Compound & Space group & System & Functional & Remark & V/N [Å³/atom] & lab value \\
\hline
AuAs & Cmcm & - & LDA & doubtful: it relaxed to a cell whose proportions differ from the given one's by over 8% & 20.2 & - \\
MgGa$_{2}$GeN$_{4}$ & I$\bar{4}$2m, #121 & -0.5% uniaxial strain along [001] & r²SCAN & - & 11.5 & - \\
Pb4SnS3Se2 & Imm2 & - & rev-vdW-DF2 & - & 28.5 & - \\
CaAg$_{4}$P$_{2}$ & Cmmm, #65 & +0.8% biaxial strain in the (001) plane & PBEsol & - & 17.8 & - \\
wurtzite GaP & - & - & GFN1-xTB (tight binding) & - & 22.5 & GaP (F-43m): volume = 20.24 Å³/atom (diffraction) \\
Nb$_{2}$Pt & I4/mcm, #140 & - & PBEsol & - & 17.3 & - \\
Ru$_{2}$PtNi & Cmmm, #65 & +0.8% biaxial strain in the (100) plane & LDA & - & 13.0 & - \\
PbSi$_{2}$ & P2/m, #10 & - & HSE06 & - & 25.9 & - \\
Sn$_{2}$PbO$_{6}$ & Cm, #8 & - & SevenNet-l3i5 (machine-learned potential) & - & 14.0 & - \\
BaNiZn & P63/mmc & - & PBEsol & - & 23.5 & - \\
Ge$_{5}$Se$_{4}$Te & Immm, #71 & - & PET-OMat-S (machine-learned potential) & - & 23.6 & - \\
Mg$_{2}$GeO$_{4}$ & Imma, #74 & at 4 GPa & r²SCAN & - & 10.0 & Mg2GeO4 (Fd-3m) at ambient pressure: volume = 10.01 Å³/atom (diffraction) \\
Mo$_{5}$S$_{6}$Se$_{4}$ & Cm, #8 & - & rVV10 & - & 19.7 & - \\
Zr$_{3}$SSe$_{5}$ & P3m1, #156 & at 2 GPa & r2SCAN+D3(BJ) & - & 23.8 & - \\
PbSnO$_{3}$ & Cmcm, #63 & - & N12 & - & 14.0 & PbSnO3 (Fd-3m): volume = 15.39 Å³/atom (diffraction) \\
VB$_{3}$ & C2/m, #12 & - & r2SCAN+rVV10 & - & 7.7 & - \\
Mg$_{2}$SnGeAs$_{4}$ & I$\bar{4}$, #82 & - & PBEsol & - & 26.0 & - \\
Ba$_{2}$GeO$_{4}$ & I4/mmm, #139 & +1% uniaxial strain along [001] & HSE06 & - & 14.8 & - \\
CsNa2Bi & R-3m & - & r²SCAN & - & 40.9 & - \\
Zn$_{3}$SnSe$_{4}$ & I$\bar{4}$2m, #121 & - & SCAN0 & - & 25.7 & - \\
Al$_{5}$P$_{4}$Sb & R3m, #160 & +0.5% biaxial strain in the (0001) plane & r²SCAN & - & 22.3 & - \\
RuAl$_{5}$ & P$\bar{6}$2m, #189 & - & HSE06 & - & 14.7 & - \\
BaCaZnBi2 & Cmc21 & +0.5% biaxial strain in the (001) plane & PBEsol & - & 32.2 & - \\
Rb$_{2}$KWS$_{4}$ & I$\bar{4}$2m, #121 & - & HSE06 & - & 31.7 & - \\